Simulation summary

optB86b-vdW predicts that boron(III) fluoride (Cmcm) has a cell volume per atom of 14 Å³ per atom. Experiment gives BF3 (P-1) a volume of 14.54 Å³/atom (diffraction). HSEsol gives hafnium(IV) bromide (P2/c) a cell volume per atom of 35 Å³ per atom. PBE predicts that CoRhIn2 (P4/mmm) has a cell volume per atom of 16 Å³ per atom. r2SCAN predicts that RbHgCl3 (P4/mbm) has a cell volume per atom of 29 Å³ per atom.